Simulation summary

As measured, Bi2Te3 (rhombohedral tetradymite, R-3m) has a band gap of 0.14 eV (film, 10 layers, 300 K, ARPES). According to HSE06 hybrid DFT, a nanosheet of Bi$_2$Te$_3$ (bismuth(III) telluride) (R$\bar{3}$m) (layer count 1) has a calculated band gap of 1.49 eV.
According to GGA-PBE, the (110) surface plane of Co3 Mn1 (Pmmm) (t$_{film}$ = 6.1 Å) has a calculated band gap of 0.00 eV.
According to HSE03, the (100) surface of α-cristobalite-like CO2 (P41212) (10.2 Å film) has a calculated band gap of 6.93 eV.
According to GGA-PBE, a sheet of CoICl has a calculated band gap of 0.00 eV.
According to GGA-PBE, the (110) surface plane of Ca2 Li1 Mg1 (Fm$\bar{3}$m) (t$_{film}$ = 11.2 Å) has a calculated band gap of 0.00 eV.
At the SCAN level, the (11$\bar{2}$0) surface plane of Cd2 Se1 Te1 (P3m1) (t$_{film}$ = 4.4 Å) shows a calculated band gap of 2.48 eV.
When bulk PtGe2 (Pnnm) is measured, the band gap is 0 eV (metallic, no gap). According to GGA-PBEsol, the (100) surface plane of PtGe$_2$ (platinum digermanide) (Pnnm) (t$_{film}$ = 8.6 Å) has a calculated band gap of 0.00 eV.
According to HSE06 hybrid DFT, KLaTi2O6 (Fm-3m) has a calculated band gap of 3.17 eV.
As measured, bulk MgSe (zinc blende, F-43m) has a band gap of 4.05 eV (300 K). At the HSE06@PBE level, the (110) surface plane of zinc blende magnesium selenide (t$_{film}$ = 6.3 Å) shows a calculated band gap of 3.55 eV.
When Al1 Ga1 O3 (alloy, R-3c) is measured, the band gap is 6.45 eV (film, XPS energy-loss onset). According to HSE06@PBE, Al1 Ga1 O3 (Cm) has a calculated band gap of 5.06 eV.
Experiment gives TiO2 (TiO2 (B), C2/m) a band gap of 3.0 eV (n-type). According to HSEsol, the (110) surface plane of titania(B) (t$_{film}$ = 10.7 Å) has a calculated band gap of 4.26 eV.
Measurements on Si0.5Ge0.5 (alloy, amorphous) find an optical gap of 1.43 eV (film, hydrogenated a-Si,Ge:H, about 50 at.% Ge, magnetron sputtered, Tauc plot). At the r2SCAN meta-GGA level, the (110) surface plane of zinc blende SiGe (hydrogen-terminated film, 5.9 Å thick) shows a calculated band gap of 1.78 eV.